GdHfI₅Te (P2/m) by r²SCAN => atomic volume 42.8 Å³/atom
barium aluminum sulfide BaAl₄S₇ (Pmn2₁) by r²SCANh => atomic volume 22.9 Å³/atom; vs expt.: volume 22.61 Å³/atom (293 K, diffraction)
Be₂H₂O₁₂S₃ (C2) by GGA-PBE => atomic volume 13.8 Å³/atom
Ba2ZrTiO6 (Amm2) by r²SCANh => atomic volume 14.0 Å³/atom
AsCd₄Se₄Tl (R3m), no spin by r²SCAN+rVV10 => atomic volume 28.8 Å³/atom
vanadium technetium chloride VTcCl₆ (R3) by r²SCAN+U => atomic volume 24.4 Å³/atom
gold tin fluoride AuSnF₈ (P1̄), no spin by GGA-PBE => atomic volume 18.3 Å³/atom
lutetium ruthenium beryllium boride LuRu₃BeB (P6̄m2) by r²SCAN => atomic volume 13.3 Å³/atom
Lu-Mn compound LuMn₂ (Cmcm) by r²SCAN => atomic volume 18.3 Å³/atom
lithium thallium copper oxide LiTlCu₂O₄ (P4₂/mmc) by r²SCAN => atomic volume 10.9 Å³/atom
GdPtSi (P63/mmc) by GGA-PBE => atomic volume 20.6 Å³/atom
AlRbSTe (Cc) by HSEsol => atomic volume 33.1 Å³/atom
beta-silver monoiodide (P6₃mc) by HSEsol => atomic volume 34.2 Å³/atom; vs expt.: volume 34.03 Å³/atom (diffraction)
CuBe4Al (R-3m) by r²SCAN => atomic volume 9.5 Å³/atom
orthorhombic-II zirconium oxide by r²SCAN => atomic volume 10.1 Å³/atom; vs expt.: ZrO2 (P21/c): volume 11.73 Å³/atom (298 K, diffraction)
calcium niobium oxynitride (CaNbO₂N) (Pmc2₁) by HSE => atomic volume 12.3 Å³/atom
Cs2TiF6 (Fm-3m) by r²SCAN => atomic volume 20.5 Å³/atom; vs expt.: Cs2TiF6 (P-3m1): volume 18.59 Å³/atom (295 K, diffraction)
LiMgPdSn-type CoFeMnSi by r²SCAN+rVV10 => atomic volume 10.7 Å³/atom
La-Co-Ga compound LaCoGa (P4/nmm) by r²SCAN => atomic volume 21.7 Å³/atom
Mg-Hf-Os-Sn compound MgHfOsSn (F4̄3m) by r²SCAN => atomic volume 17.6 Å³/atom
LiGaO2 (P3221) by r²SCAN => atomic volume 10.4 Å³/atom; vs expt.: LiGaO2 (Pna21): volume 10.75 Å³/atom (diffraction)
sulfuryl dichloride (SO₂Cl₂) (Fdd2) by r²SCAN+D4 => atomic volume 21.3 Å³/atom
potassium copper vanadium selenide K₂CuVSe₄ (Fddd), no spin by GGA-PBE => atomic volume 28.7 Å³/atom; vs expt.: K2CuVSe4 (Fddd): volume 27.39 Å³/atom (293 K, diffraction)
Gd2CuO4 (I4/mmm) by r²SCAN => atomic volume 12.8 Å³/atom; vs expt.: volume 12.75 Å³/atom (diffraction)
hafnium niobium beryllium phosphide Hf₄Nb₂BeP (C2) by r²SCAN => atomic volume 18.0 Å³/atom
lanthanum magnesium silicide La₂MgSi₂ (P4/mbm) by GGA-PBEsol => atomic volume 24.5 Å³/atom
Cr₅F₆O₆ (C2/m) by r²SCAN+U => atomic volume 10.3 Å³/atom
scandium rhodium phosphide ScRh₂P (Pnma) by GGA-PBE => atomic volume 15.1 Å³/atom
GeNa₂Se₃ (P2₁/c) by r²SCAN+rVV10 => atomic volume 25.9 Å³/atom
antimony telluride iodide (SbTeI) (P6₃mc) by r²SCAN+rVV10 => atomic volume 36.4 Å³/atom; vs expt.: SbTeI (C2/m): volume 34.63 Å³/atom (diffraction)
copper vanadium fluoride CuVF₇ (Imma) by r²SCAN+U => atomic volume 14.1 Å³/atom
Tl3Be2Br11 (R32) by r²SCAN+rVV10 => atomic volume 28.6 Å³/atom